DFT results

Compound, Symmetry, Case, measured, Functional, Calculated bandgap energy [eV]
Ti₂TaS₅Se, P3m1, external pressure of 6 GPa, -, r2SCAN+rVV10, 0.00
Ta₂PtCu₃, R-3m, -, -, BEEF-vdW, 0.00
KCuH₂, C2/m, -, -, PBEsol, 1.15
ScSeF, Cmcm, -, -, MS0, 1.93
TiAgCu, I4mm, -, -, PBEsol, 0.00
Y₂AlGaW₂O₁₂, P-3, lattice fixed to that of Sc₂AlGaW₂O₁₂, -, PBEsol, 3.13
platinous sulfide (PtS), P4₂/mmc, -, "band gap = 1.4 eV (powder, diffuse reflectance)", HSE06, 1.71
HgTe, P3221, -2% biaxial strain in the (11-20) plane, "unstrained HgTe (F-43m): band gap = 0 eV (a semimetal, at an unstated temperature)", optB88-vdW, 0.42